- YLuAl2O6 (space group P-3m1): PBE electron effective mass 0.38 m₀
- ThB12 (space group #225), under 10 GPa: SevenNet-l3i5 (machine-learned potential) (remark: without LO-TO splitting) top zone-centre optical mode 982 1/cm
- PbCs2BrI5 (space group #107): PET-OMAD-S (machine-learned potential) (remark: without LO-TO splitting) top zone-centre optical mode 133 1/cm
- SnCdSTe (space group #160): r2SCAN formation energy from the elements -0.40 eV per atom
- ordered Ba0.5Sr0.5TiO3 (space group #25), uniaxial strain ε = +1.6% along [001]: LDA electron effective mass 0.66 m₀
- rhombohedral LaFeO3 (space group R-3c): PBE atomic volume 12.3 Å³ per atom [experimental value: LaFeO3 (Pnma): volume 12.11 Å³/atom (diffraction)]
- AlV4Te8 (space group #216), in the unit cell of Nb4AlTe8: optB88-vdW maximum local spin moment 2.047 μ_B
- ordered Ge0.5Si2Sn0.5C2 (space group #160): LDA (remark: doubtful: it includes the strain energy of another functional's geometry) formation energy from the elements -0.05 eV per atom